Calculated properties

At the HISS level, hexagonal VMnCo6 (space group P-6m2) shows a calculated band-gap energy of 0.00 eV.

At the LDA level, a 2D sheet of TiS2 (cell parameters taken from HfS2) shows a valence band maximum below the vacuum level of 6.36 eV.

At the PBEsol level, CrAl4 (space group I4/m) (spins ferromagnetic) shows a cell length a of 6.435 Å, a unit-cell parameter c of 3.443 Å, a theoretical density of 3.725 g cm⁻³ and a nearest-neighbor distance averaged over all atoms of 2.620 Å.

At the rMS-RPBEl level, orthorhombic K2SI3Br3 (space group Fmm2) (under biaxial strain of +1.6% in the (001) plane) shows an effective mass of electrons of 0.34 m0.

At the LDA level, orthorhombic Li2MgBr4 (space group Cmmm) (+1.6% strain applied along the [010] axis) shows a volume of 21.7 Å³/atom.

At the r²SCAN level, trigonal Sr3Y2MoO9 (space group P-3m1) shows a ΔE_f of -3.15 eV atom⁻¹.

According to r2SCAN+D3(BJ), GaSb2Se (space group R3m) (+1.8% shear strain between [0001] and [11-20]) has a calculated band-gap energy of 0.00 eV.

In experiments on NiTiO3 (R-3), the ordered moment is 2.25 μB (powder, for Ni, neutron diffraction). At the LDA+U level, ilmenite-type NiTiO3 shows a maximum atom-resolved spin moment of 1.655 μB.

According to r²SCAN, Ni3In2 (space group P-3m1) has a volume of 15.5 Å³/atom.

At the HSE12 level, orthorhombic Y2PbSi (space group Amm2) shows a calculated band-gap energy of 0.00 eV.

At the TM level, tetragonal PbGe3 (space group I-42d) (cell parameters taken from SnGe3) shows a calculated band-gap energy of 0.00 eV.

At the r²SCAN level, tetragonal Fe3B (space group I-42m) (under biaxial strain of -2.4% in the (100) plane) shows a calculated band-gap energy of 0.00 eV.